Ba2GdNbO6 double perovskite (I4/m): theory against experiment

### Lattice constant c
| source | value | notes |
|---|---|---|
| measured | 8.511 Å | tetragonal |
| measured | 8.52 Å | diffraction |
| DFT (LDA) | 8.455 Å | calculated |
| DFT (PBEsol) | 8.52 Å | calculated |
| PBE+D3 | 8.569 Å | calculated |
| hybrid DFT (HSE06) | 8.542 Å | calculated |
| DFT (r2SCAN) | 8.561 Å | calculated |
| r²SCAN+D3 | 8.541 Å | calculated |
| HSE06+D3 | 8.48 Å | calculated |
| PBE0 | 8.542 Å | calculated |
| r²SCAN0 | 8.522 Å | calculated |
| revPBE | 8.659 Å | calculated |
| B3LYP | 8.621 Å | calculated |
| r²SCANh | 8.546 Å | calculated |
| DFT (PBE) | 8.61 Å | calculated |
| revPBE+D3 | 8.579 Å | calculated |